Calculated properties

Calculations on the (010) Hf2Ti3Ge4 surface [P21/c] (6.8 Å thick film) with r²SCAN+SOC yield a near-Fermi-level density of states (DOS, window half-width ≈ 0.2 eV) of 0.838 states/eV per atom.
With r²SCAN, we obtain for Ni_i⁰ in CaNiCu4 [P-6m2] (36-atom host supercell, chemical potentials taken from the elemental phases) a ΔE_f of 1.7 eV.
Calculations on La_Hf in HfCl2Br2 [P2/c] (1 out of 6) with r²SCAN+D3(BJ) yield a theoretical largest gap near E_F of 2.756 eV and a theoretical energy gap between occupied and unoccupied states of 0.568 eV.
Calculations on ordered Cs0.5Li2.5Bi [P3m1] with TASK yield a harmonic average of the effective mass of holes over crystal directions of 0.512 m_e.
With HSE06, we obtain for Sr_Ba (site 1 of 3) in Ba5In4S7Te4 [Imm2] (20% Sr doping) a theoretical largest gap near E_F of 2.114 eV and a theoretical energy gap between occupied and unoccupied states of 2.114 eV. Measurements on undoped Ba5In4S7Te4 (Imm2) find a band gap of 2.13 eV (optical absorption edge).
Calculations on Au_Sb⁰ in Au2Ga2Sb [P63/mmc] (30-atom supercell) with HSE06 yield a near-Fermi-level density of states (DOS, window half-width ≈ 0.4 eV) of 0.303 states/eV per atom.
Calculations on Cl_i⁰ in Cs2RhF4Cl2 [I4/mmm] (36-atom supercell) with r²SCAN yield a theoretical largest gap near E_F of 1.101 eV and a theoretical energy gap between occupied and unoccupied states of 0.000 eV.
With r²SCAN, we obtain for the (110) Co4PtNi4 surface [I4/mmm] (21.2 Å thick film) a z_max − z_min of the slab's atomic positions of 19.53 angstrom.
With r²SCAN, we obtain for Ga_P⁰ (site 1 of 6) in Ga2AlP3 [P3m1] (36-atom supercell) (remark: doubtful) a cell spin magnetic moment of 0.251 μ_B and a maximum site-projected spin moment of 0.036 μ_B.
With PBEsol+DMFT, we obtain for a (0001) film of cobalt(III) selenide (Co2Se3) (≈10 Å thick, Co → Fe substitution at the outermost Co sites) a largest persistent d-electron local moment in the paramagnet of 1.059 μ_B, a largest instantaneous d-shell magnetic moment of 1.900 μ_B and a quasiparticle mass enhancement of 1.932.
Calculations on the (10-10) SrLa2Cu6 surface [P6/mmm] (19.1 Å thick film) with HSEsol yield a near-Fermi-level density of states (DOS, window half-width ≈ 0.2 eV) of 0.603 states/eV per atom.
With vdW-DF2, we obtain for Rb3BAs2 [C2/c] a theoretical largest gap near E_F of 1.103 eV and a theoretical energy gap between occupied and unoccupied states of 1.103 eV.
Calculations on Li2SrAsH [Cmcm] with vdW-DF-cx yield a m_e* of 0.74 m_e.
Calculations on a sheet of manganese disulfide (MnS2) with HSE06 yield a valence band maximum below the vacuum level of 6.1 eV.
Calculations on V_Sb⁰ (site 1 of 2) in La5YSb6 [C2/m] (36-atom supercell) with r²SCAN yield an average outward movement of the atoms coordinating the defect site of 0.076 angstrom and a largest host-atom relaxation distance of 0.148 angstrom.
Calculations on Br_F in CaAgF4 [I4/mcm] (1 out of 16) with AM05 (remark: doubtful: it includes the strain energy of another functional's geometry) yield a substitution energy E_sub of 2.8 eV.
Calculations on In_Ga in La2Cu2Ga [P4/mbm] (1 out of 6) with PBEsol yield a substitution energy E_sub of -0.2 eV.
Calculations on a sheet of NbReS4 [P-1] (2L) with r²SCAN yield a vacuum work function of 5.9 eV.
Calculations on V_N⁰ (site 1 of 5) in Hf4Ti2CN5 [P3m1] (48-atom supercell) with r²SCAN yield a near-Fermi-level density of states (DOS, window half-width ≈ 0.4 eV) of 0.317 states/eV per atom.
Calculations on Cr3Si-type Nb3Rh with MACE-MPA-0 (machine-learned potential) yield an arithmetic mean of the Voigt and Reuss shear moduli of 77.16 GPa, a Hill-averaged Young's modulus of 204.4 GPa, a C11 of 327.6 GPa, a C12 of 127.5 GPa, a C44 of 64.79 GPa and a Poisson's ratio ν_H in the Hill approximation of 0.325.
With PBEsol, we obtain for Zn4Ag3 [I4/mmm] (remark: doubtful: it relaxed to a cell whose proportions differ from the given one's by over 8%) a spectral reflectance at 589 nm of 61.15 %, an index of refraction at 589 nm of 1.875, an absorption index k at 589 nm of 3.323, an index of refraction at 193 nm of 0.855 and an absorption index k at 193 nm of 1.370.
Calculations on the (11-20) SrCa2Zn2Si2 surface [R-3m] (10.4 Å thick film) with HSE12s (remark: doubtful: it includes the strain energy of another functional's geometry) yield a surface formation energy of 0.9 J/m2.
Calculations on Pt8ZnCd5Al2 [Amm2] with LDA (remark: doubtful: it includes the strain energy of another functional's geometry) yield a mixing energy relative to Pt4Zn3Al and Pt4Cd3Al in the I4/mmm structure of 27.08 meV/atom.
With HSE06, we obtain for the (001) Pt2AuAg8 surface [C2/m] (6.1 Å thick film) a theoretical E_gap of 0.0 eV.
With r²SCAN+SOC, we obtain for Pt6Pd2Cu [P-6m2] a near-Fermi-level density of states (DOS, window half-width ≈ 0.4 eV) of 1.157 states/eV per atom.
Calculations on CaLa3Se4 [Cmmm] with r²SCAN yield a near-Fermi-level density of states (DOS, window half-width ≈ 0.4 eV) of 0.512 states/eV per atom.
Calculations on Ti substituting for Y in Y2ScTe2 [P4/mbm] (1 in 12) with HSE06 yield a substitution energy E_sub of 1.7 eV.
With LDA, we obtain for Be17Zr2 [R-3m] a near-Fermi-level density of states (DOS, window half-width ≈ 0.4 eV) of 0.162 states/eV per atom.
Calculations on a (010) film of La3Bi7 (thickness ≈ 13 Å) with r²SCAN yield a vacuum work function of 3.6 eV.
With r²SCAN, we obtain for Zn_Pt in Ti2Pt3Cu3 [R32] (1 out of 12) a lattice parameter a of 6.973 angstrom, a unit-cell edge length c of 8.082 angstrom, an average distance from the dopant site to its 12 nearest neighbors of 2.742 angstrom and a relative change in mean atomic volume of -0.971 %.
Calculations on SrCa2YSe4 [P2/m] with r²SCAN yield a lattice parameter a of 7.282 angstrom, a b of 4.194 angstrom and a unit-cell edge length c of 7.326 angstrom.
Calculations on Ca6Sn2O [P-3m1] with r²SCAN yield a mean atomic volume of 26 A^3/atom.